According to DFT (PBE), InHgAsS3 (Cc) has a m_h* (harmonic average over directions) of 0.589 m₀.

At the LAK level, Sn₂Au₃Ag₃ (R3m) (remark: doubtful: it includes the strain energy of another functional's geometry) shows an E_form of 0.19 eV atom⁻¹.

According to PET-MAD-S 1.6 (machine-learned potential), YNbSi2 (Pmn21) has a lowest optical phonon frequency at Γ (imaginary shown as negative) of 124.2 1/cm.

Experiment gives SrCoO3 (Pm-3m) a volume of 11.23 Å³/atom (diffraction). According to PET-OMat-S (machine-learned potential), cubic perovskite strontium cobaltite has a mean atomic volume of 11.5 Å3/atom.

According to HSE06@PBE, NaLiSiH6 (F-43m) has a computed E_g (direct) of 2.912 eV.

At the DFT (PBE) level, VNbN₂ (Imm2) shows a density of states within about 0.4 eV of the Fermi energy of 0.187 states/eV per atom and an energy relative to the ordered Pmm2 structure of -17.81 meV per atom.

According to PBE+U, VWO₄ (I4̄m2) (initialized in the F₂₂₂ phase) has a computed energy band gap of 0.00 eV.

At the r2SCAN meta-GGA level, AlInMg₂O₅ (P6₃/mmc) shows an electron effective mass m* of 0.35 m₀.